We ran PBEsol+DMFT at 600 K, paramagnetic on Ca₃ZnCoO₆ (C2/c, monoclinic) and found that its highest DMFT-calculated instantaneous local moment along the quantization axis is 1.61 μB, its maximum persistent local magnetic moment along one axis in the paramagnetic state (DMFT) is 1.10 μB and its E_g (DMFT, paramagnetic) is 0.3 eV.

We ran r²SCAN+DMFT at 600 K, paramagnetic on Ag₂Cu₃O₆ (P1̄, triclinic) and found that its highest DMFT-calculated instantaneous local moment along the quantization axis is 0.85 μB, its maximum persistent local magnetic moment along one axis in the paramagnetic state (DMFT) is 0.33 μB and its paramagnetic DMFT band gap is 0.0 eV.

When MgAl₄V₃O₄(BO₃)₄ (Pm, monoclinic) is calculated with r²SCAN+DMFT at 600 K, paramagnetic, the highest DMFT-calculated instantaneous local moment along the quantization axis is 3.01 μB, the maximum persistent local magnetic moment along one axis in the paramagnetic state (DMFT) is 2.94 μB and the E_g (DMFT, paramagnetic) is 3.6 eV.

When NiTaN₂ (C2/m, monoclinic) is calculated with PBEsol+DMFT at 600 K, paramagnetic, the highest DMFT-calculated instantaneous local moment along the quantization axis is 1.15 μB, the maximum persistent local magnetic moment along one axis in the paramagnetic state (DMFT) is 0.93 μB and the paramagnetic DMFT band gap is 0.0 eV.

We ran PBEsol+DMFT at 600 K, paramagnetic on CuSiO₃ (Cmc2₁, orthorhombic) and found that its highest DMFT-calculated instantaneous local moment along the quantization axis is 0.94 μB and its maximum persistent local magnetic moment along one axis in the paramagnetic state (DMFT) is 0.87 μB.

When SrNi(SeO4)2 (R-3) is calculated with PBEsol+DMFT at 600 K, paramagnetic, the highest DMFT-calculated instantaneous local moment along the quantization axis is 1.91 μB, the maximum persistent local magnetic moment along one axis in the paramagnetic state (DMFT) is 1.90 μB and the E_g (DMFT, paramagnetic) is 3.8 eV.

When alpha-NiMoO₄ (C2/m, monoclinic) is calculated with r²SCAN+DMFT at 600 K, paramagnetic, the highest DMFT-calculated instantaneous local moment along the quantization axis is 1.89 μB, the maximum persistent local magnetic moment along one axis in the paramagnetic state (DMFT) is 1.84 μB and the E_g (DMFT, paramagnetic) is 3.3 eV. When it is measured, the band gap is 2.35 eV (monoclinic alpha-NiMoO4, powder, UV-Vis absorption).

We ran r²SCAN+DMFT at 600 K, paramagnetic on BeMn2F6 (C2/c) and found that its highest DMFT-calculated instantaneous local moment along the quantization axis is 4.94 μB, its maximum persistent local magnetic moment along one axis in the paramagnetic state (DMFT) is 4.93 μB and its E_g (DMFT, paramagnetic) is 7.0 eV.